When Rb3K3OTe2 (Fmm2) is calculated with MACE-MPA-0 (machine-learned potential), the volume is 38.2 Å³/atom. When CdSnGeZnSe4 (Pm) is calculated with DFT (LDA) (remark: doubtful), the mean electronic relative permittivity is 11.47 and the long-wavelength refractive index (mean over directions) is 3.387. When SrPdIn (P-6m2, no. 187) is calculated with SevenNet-l3i5 (machine-learned potential) (remark: doubtful: it relaxed to a cell whose proportions differ from the given one's by over 8%; without LO-TO splitting), the top optical phonon is 115 cm-1. We ran DFT-PBEsol on LiMgLaPd2 (I-4m2, no. 119) (uniaxial [100] strain of +1.6%) and found that its density of states within about 0.2 eV of the Fermi level is 0.484 states/eV per atom, its energy relative to the unstrained cell is 0.911 meV/atom and its uniaxial stress, positive in tension is 0.954 GPa. When SrCaLaTaO6 (Cm) is calculated with WC, the calculated smallest direct gap is 3.840 eV. In the lab, As2S3 (P21/c) shows a volume of 23.14 Å³/atom (diffraction). We ran r²SCAN+D3(BJ) on As2S3 (arsenic trisulfide) (Pnma, no. 62) and found that its volume is 21.9 Å³/atom. We ran DFT-PBEsol on zeta′-Au5Sn (under uniaxial strain of +1.5% in the [0001] direction, other dimensions fixed) and found that its density of states within about 0.2 eV of the Fermi level is 0.270 states/eV per atom. We ran TASK on LaLuCu2O2Se2 (P4mm) and found that its mean electron mass is 0.31 m_e. When SrIn2I4 (C2/m) (at 1 GPa) is calculated with DD-r²SCANH+SOC, the calculated band gap is 3.28 eV. We ran DFT-HSE06 on CsKRb2Te2 (P-3m1, no. 164) and found that its calculated band gap is 2.42 eV. When ScAlO3 (scandium aluminate) (Pmn21, no. 31) is calculated with DD-PBE0, the calculated smallest direct gap is 6.940 eV. When Cs2MgPbSe3S (Cm) is calculated with DFT-PBEsol, the bulk modulus is 21 GPa.